DFT results

CuGeBiSe (R3m) was studied in PBEsol, where its average volume per atom equals 25.2 Å3/atom.
Within non-SCC DFTB (tight binding), coesite (SiO2) (C2/c) (-1.6% uniaxial strain along [001]) is found to have an average volume per atom of 10.9 Å3/atom. In the lab, unstrained SiO2 (C2/c) shows a volume of 11.38 Å³/atom (diffraction).